DFT results

LaTeO [Cmce]
functional: AM05
electronic density of states near the Fermi level (within about 0.4 eV): 0.207 states/eV per atom

NbV2W9 [Immm], [010], [001] shear strain component = +3.6%
functional: HSE06
electronic density of states near the Fermi level (within about 0.4 eV): 0.353 states/eV per atom
E(ε) − E(0): 7.147 meV per atom
tangential stress: 4.108 GPa

WCrCo6 [Pmm2]
functional: PBEsol
remark: doubtful
electronic density of states near the Fermi level (within about 0.4 eV): 1.056 states/eV per atom
degree of spin polarisation around EF: -10.54 %
largest local magnetic moment (spin contribution): 0.757 Bohr magnetons

Fe7SnAl4 [P-3m1]
functional: HSEsol
electronic density of states near the Fermi level (within about 0.4 eV): 0.302 states/eV per atom
degree of spin polarisation around EF: -42.51 %
largest local magnetic moment (spin contribution): 2.977 Bohr magnetons

β-Fe2PO5
functional: SCAN+rVV10
remark: not the ground state
electronic density of states near the Fermi level (within about 0.4 eV): 0.150 states/eV per atom
degree of spin polarisation around EF: -99.83 %
largest local magnetic moment (spin contribution): 3.973 Bohr magnetons
experiment: Fe2PO5 (Pnma): ordered moment = 4.22 μB (for Fe, the larger of two iron sites, at 12.1 K)

Zr2V4TaMoGe4 [I4mm], on the lattice of Zr2Ti4TaMoGe4
functional: HSE06
electronic density of states near the Fermi level (within about 0.4 eV): 0.361 states/eV per atom

C14H10N4Te4 [P-1], at p = 1 GPa
functional: HSE06+D3(BJ)
electronic density of states near the Fermi level (within about 0.4 eV): 0.106 states/eV per atom

Ti4Ag3AuHg8 [I4/mmm]
functional: MS0
electronic density of states near the Fermi level (within about 0.4 eV): 0.604 states/eV per atom
degree of spin polarisation around EF: 21.11 %
largest local magnetic moment (spin contribution): 1.334 Bohr magnetons